Calculated properties

Task: estimate the PBEsol+DMFT result for Ti2Mn2Ni2GaAl (space group P-4m2).
Answer: calculated band gap 0.0 eV

Q: What does r2SCAN give for Sn3GeO8 (space group No. 47) (biaxial ε∥ = +1%, (010) plane) (remark: doubtful)?
A: The calculated band gap is 1.3 eV.

Q: What does HSE06 give for W3MnSe8 (space group No. 166)?
A: The calculated band gap is 0.0 eV.

Task: estimate the PBEsol result for B2Al4As5P (space group P3m1).
Answer: calculated band gap 0.3 eV

Q: What does r2SCAN+SOC give for Ba2ZnAl (space group Imm2) (-1.5% biaxial strain in the (100) plane)?
A: The calculated band gap is 0.0 eV.

Task: estimate the vdW-DF3-opt2 result for BeAg2GeS4 (space group No. 121).
Answer: calculated band gap 0.6 eV

Task: estimate the HSE06 result for HgIn4As4S (space group No. 160).
Answer: calculated band gap 0.3 eV

Q: What does HSE06+D3(BJ) give for H4CuO2Cl2 (space group Pmna) (at 5 GPa)?
A: The calculated band gap is 3.2 eV.

Q: What does PBEsol give for MgHg7Te8 (space group I-42m)?
A: The calculated band gap is 0.0 eV.

Q: What does rVV10 give for C7H10O5 (space group No. 4) (at 6 GPa)?
A: The calculated band gap is 4.1 eV.

Q: What does PBEsol give for LiVOsSn (space group No. 216) (with the lattice vectors of LiNbOsSn)?
A: The calculated band gap is 0.2 eV.

Q: What does HSE06+D3 give for Bi4As2Se3 (space group No. 164) (+1.5% axial strain along [1-100] at fixed cross-section)?
A: The calculated band gap is 0.7 eV.

Q: What does HSE06 give for Sc6WO12 (space group No. 148) (-1% strain applied along the [1-100] axis)?
A: The calculated band gap is 4.7 eV.

Task: estimate the HSE06 result for Hf3TaN (space group Pm-3m).
Answer: calculated band gap 0.0 eV

Task: estimate the r2SCANh result for Cu2HgSiS2TeSe (space group No. 1) ((001) plane strained biaxially by -4.5%, remaining dimensions unchanged).
Answer: calculated band gap 1.4 eV

Task: estimate the HSE06 result for AgAlS2 (space group No. 33) (+3% axial strain along [001] at fixed cross-section).
Answer: calculated band gap 3.1 eV
In the lab, unstrained AgAlS2 (I-42d) shows a band gap of 3.13 eV (single crystal, room-temperature gap).